First-principles data

NaSn2 (I4/mmm); PW91; cell volume per atom: 29 Å^3/atom; vs experimental value: NaSn2 (C2/m): volume = 28.91 Å³/atom (150 K, diffraction)
HfTi7Si8 (Pm, monoclinic), uniaxial [100] strain of -2.4%; r2SCAN; distance from silicon to the furthest atom in its first coordination sphere: 2.815 Å; average transverse strain: 0.591 %
Ti3Se4 (C2/m, monoclinic), sheared by +3% between the [001] and [010] axes; r2SCAN; average nearest-neighbor distance: 2.582 Å; shortest Ti nearest-neighbour distance: 2.540 Å; distance from titanium to the furthest atom in its first coordination sphere: 2.734 Å
InGaNSb (R3m, rhombohedral), +1.6% (0001) biaxial strain; PBEsol; out-of-plane strain normal to (0001): -1.076 %
Ga2AlPAs2 (Pm, monoclinic), -2% (001) biaxial strain; PBEsol; distance from aluminum to the furthest atom in its first coordination sphere: 2.453 Å; out-of-plane strain normal to (001): 0.991 %
Ta3NbO10 (Pm, monoclinic); PBE; E_f: -2.8 eV/atom
CoNiO3 (R-3), -4.5% biaxial strain in the (0001) plane; PBEsol; a-axis length: 4.566 Å; unit cell dimension c: 13.65 Å; mass density: 6.694 g/cm³; average nearest-neighbor distance: 1.837 Å; shortest O nearest-neighbour distance: 1.827 Å; distance from oxygen to the furthest atom in its first coordination sphere: 1.969 Å
indium monotelluride (InTe) (P-6m2, hexagonal); PBE+D3(BJ); C33: 32.79 GPa; C44: 11.11 GPa; VRH Poisson's ratio: 0.259